Calculated properties

compound; symmetry; functional; result; measured
C1 Si4; Cm; r2SCAN; average volume per atom 15.9 Å³ per atom; -
B3 Ca4 Gd1 O10; Cm; PBE+U; average volume per atom 12.8 Å³ per atom; volume = 12.49 Å³/atom (diffraction)
Be1 Co2 Ge1; Fm-3m; WC; "electronic DOS in a window of about ±0.2 eV centered on the Fermi energy 0.488 states/eV per atom; average Fermi velocity 2.916 10⁵ m/s"; -
Sr2TiNbO6; P4/mmm; PBEsol; "ρ 5.515 g/cm³; avg. NN distance rNN 2.140 angstrom; lattice parameter along the a axis 5.591 angstrom; unit cell dimension c 3.968 angstrom; mean distance d_avg of the 6 nearest atoms from the Ti site 1.976 angstrom"; -